C6H4S4 (P21/c): theory against experiment

### Volume
| source | value | notes |
|---|---|---|
| expt. | 13.96 Å³/atom | 150 K, diffraction |
| PET-MAD-S 1.6+D3(BJ) (machine-learned potential) | 13.24 Å³/atom | calculated |
| HSE06+D3(BJ) | 13.45 Å³/atom | calculated |
| r²SCAN+D3(BJ)-ATM | 13.73 Å³/atom | calculated |
| r²SCAN+rVV10 | 13.47 Å³/atom | calculated |
| r²SCAN+D3(BJ) | 13.55 Å³/atom | calculated |
| HSE06+D3 | 14.27 Å³/atom | calculated |
| rVV10 | 13.57 Å³/atom | calculated |